{"compound": "Hf2ON2", "space_group": "P-3m1", "method": "DFT-PBE", "calculated band gap [eV]": 1.80}
{"compound": "yttrium orthoborate (YBO3)", "space_group": "Pnma", "experiment": "YBO3 (Cmcm): volume = 10.89 Å³/atom (diffraction)", "method": "DFT-PBE", "volume [Å³ per atom]": 10.9}
{"compound": "LuCo2Be3", "space_group": "P6/mmm", "method": "DFT-r2SCAN", "bulk modulus [GPa]": 127}
{"compound": "RbNaSn2", "space_group": "P21/c", "method": "DFT-r2SCAN", "density [g/cm³]": 3.51, "energy above competing phases [meV/atom]": 29, "cohesive energy [eV/atom]": 2.39}
{"compound": "Pd2PtAg", "space_group": "R-3m", "method": "DFT-r2SCAN", "energy of formation [eV per atom]": -0.03}
{"compound": "NaB2CN", "space_group": "Pbcm", "method": "G0W0 from r²SCAN", "calculated excess of the least direct gap over the band gap by G0W0, before the exciton [eV]": 0.60}
{"compound": "Rb2CoH5", "space_group": "Fmm2", "method": "DFT-r2SCAN", "volume [Å³ per atom]": 18.7}
{"compound": "Al2(BO3)F3", "space_group": "R32", "method": "r²SCAN+rVV10", "volume [Å³ per atom]": 8.6}